1. zirconium titanate (Pmn21), uniaxial strain ε = +3% along [100]: rigid-ion Morse (force field) V/N 20 Å^3/atom
2. Ge5Si (Imm2), +1.5% isotropic strain within the (001) plane: HSE06@PBE calculated electronic band gap 0.7 eV
3. CaSc2NbO6 (R32): PBE V/N 13 Å^3/atom
4. SnTiC2 (R-3m), -1.2% biaxial strain in the (0001) plane: PBEsol density of states N(E) averaged over approximately E_F ± 0.2 eV 0.216 states/eV per atom, mean Fermi velocity ⟨v_F⟩ 5.259 10⁵ m/s, strain energy per atom 5.613 meV per atom, mean in-plane stress (negative in compression) -5.883 GPa
5. hafnium orthosilicate (I41md): MACE-MPA-0 (machine-learned potential) V/N 10 Å^3/atom [measured: HfSiO4 (I41/amd): volume 10.73 Å³/atom (diffraction)]
6. MgZnO2 (P-4m2): PBE elastic stiffness c33 141.4 GPa, elastic stiffness c44 70.55 GPa, ν_H 0.339, isotropic aggregate V_P 6.597 km s⁻¹, polycrystalline transverse sound velocity 3.258 km s⁻¹, Θ_D (elastic) 472.4 K
7. Fe2CoPd (R3m): PBE ρ_calc 8.983 g/cm^3, avg. NN distance r_NN 2.506 Å, a 2.683 Å, lattice parameter c 24.65 Å, average of the 12 shortest interatomic distances from the Pd site 2.678 Å
8. Ge2AsP, atomically thin sheet, in-plane ε_xx = ε_yy = +4.5%: LDA (remark: doubtful) electron affinity 4.6 eV
9. TiMo (R-3m): PBEsol density of states N(E) averaged over approximately E_F ± 0.2 eV 1.235 states/eV per atom, mean Fermi velocity ⟨v_F⟩ 4.198 10⁵ m/s, total-energy difference E − E_C2/m 96.64 meV per atom
10. zinc zirconate (R3c): HSE06 calculated E_g^dir 5.342 eV
11. SnGeSeTe, atomically thin sheet, ε = +3% along the shortest lattice translation, zero transverse strain: HSE06@PBE calculated electronic band gap 1.2 eV
12. GaAlO3 (R3c), +0.75% isotropic strain within the (0001) plane: PBEsol strain energy per atom 1.481 meV per atom, mean in-plane stress (negative in compression) 3.791 GPa
13. CuPt-ordered Ga2PAs (R3m): GFN1-xTB (tight binding) min. optical phonon freq. at Γ (imag. as negative) 58.96 1/cm
14. HfTiN2Cl2, atomically thin sheet, with the lattice vectors of HfZrN2Cl2: PBE (remark: doubtful) valence band maximum below the vacuum level 7.2 eV
15. B2 NiAl (Pm-3m): PBE density of states N(E) averaged over approximately E_F ± 0.2 eV 0.420 states/eV per atom, mean Fermi velocity ⟨v_F⟩ 7.197 10⁵ m/s, arithmetic mean of the Voigt and Reuss shear moduli 71.92 GPa, Young's modulus (Voigt–Reuss–Hill average) 187.5 GPa, elastic stiffness c11 206.5 GPa, elastic stiffness c12 137.8 GPa [measured: shear modulus 71.5 GPa (polycrystal, 295 K), Young's modulus 206 GPa (B2), C11 212 GPa (B2, single crystal, 298 K), C12 137 GPa]
16. BaO6BrCl (Cc), +2.4% isotropic strain within the (010) plane: PBEsol strain energy per atom 2.461 meV per atom, mean in-plane stress (negative in compression) 1.030 GPa
17. MoTe2, sheet: HSEsol calculated E_g^dir 1.718 eV
18. cinnabar (mercuric sulfide), -2.25% isotropic strain within the (10-10) plane: PBE+D3(BJ) min. optical phonon freq. at Γ (imag. as negative) 35.31 1/cm
19. Bi4Se3Te3 (Pm), +1.5% isotropic strain within the (001) plane: GFN1-xTB (tight binding) strain energy per atom 3.265 meV per atom, mean in-plane stress (negative in compression) 1.265 GPa
20. MnFePtNi5 (Imma): PBE magnetic moment 1.3 μB/atom
21. CsNaMnO3 (Cmcm): PBE+U formation energy from the elements -1.8 eV per atom
22. wurtzite aluminium nitride (P63mc), (10-10) biaxial strain, ε_∥ = -2.4%, ε_⊥ = 0: PBE (remark: without LO-TO splitting) maximum zone-center phonon frequency (no LO-TO splitting) 748 1/cm [measured: AlN (F-43m): highest zone-centre phonon 646 cm⁻¹ (film, infrared spectroscopic ellipsometry)]
23. Au2BiScO4 (P-3m1): r2SCAN reciprocal of the direction-averaged inverse hole effective mass 1.419 m_0
24. zinc aluminate spinel: r2SCAN ν_H 0.280, isotropic aggregate V_P 8.817 km s⁻¹, polycrystalline transverse sound velocity 4.874 km s⁻¹, Θ_D (elastic) 765.7 K
25. Ta3C2Si (P-3m1): LDA density of states N(E) averaged over approximately E_F ± 0.2 eV 0.454 states/eV per atom
26. CdFe2SiO6 (P-3m1): PBE density of states N(E) averaged over approximately E_F ± 0.2 eV 0.439 states/eV per atom, spin polarisation of the electronic states near the Fermi level -48.70 %, maximum local spin moment 2.982 μ_B
27. cubic scandium(III) oxide: PBE formation energy from the elements -3.6 eV per atom [measured: formation enthalpy -1906 kJ/mol (C-type)]
28. SnBi2Sb2Te7 (P3m1), +0.8% biaxial strain in the (0001) plane: rev-vdW-DF2 V/N 34 Å^3/atom
29. As2Se3, sheet, +0.8% biaxial strain in its plane: HSE06@PBE calculated E_g^dir 2.471 eV
30. Sr2HfRuO6 (P4/mbm): SevenNet-0 (machine-learned potential) maximum zone-centre vibrational frequency of the computational cell 781.1 1/cm, energy relative to the ordered I4/m structure -5.096 meV per atom
31. PbAl2ZrO6 (Imm2): r2SCAN (remark: doubtful: it includes the strain energy of another functional's geometry) formation energy from the elements -2.9 eV per atom
32. SnSeTe, atomically thin sheet, in-plane ε_xx = ε_yy = +1.2%: r2SCAN (remark: doubtful) electron affinity 5.2 eV